fct FePt by MEAM (force field) -> volume 13 Å³ per atom [expt.: volume = 13.80 Å³/atom (diffraction)]
Au2AlGaSSe3 in P3m1 by PBE+D3(BJ) -> volume 23 Å³ per atom
lanthanum scandium oxide (LaScO3) in R-3c by MS2 -> volume 13 Å³ per atom [expt.: LaScO3 (Pnma): volume = 13.31 Å³/atom (diffraction)]
In2Al5As5Sb2 in R3m by PBEsol -> volume 26 Å³ per atom
L12 Pt3Ga in Pm-3m by PBEsol -> volume 15 Å³ per atom [expt.: Pt3Ga (P4/mbm): volume = 14.76 Å³/atom (diffraction)]
TiGeO4 in F-43m by BLYP -> volume 24 Å³ per atom
titanium mercury nitride (Ti2HgN2) in P4mm by AM05 -> volume 16 Å³ per atom
indium gallium aluminum nitride (In3Ga2Al3N8) in Pm by r²SCAN -> volume 12 Å³ per atom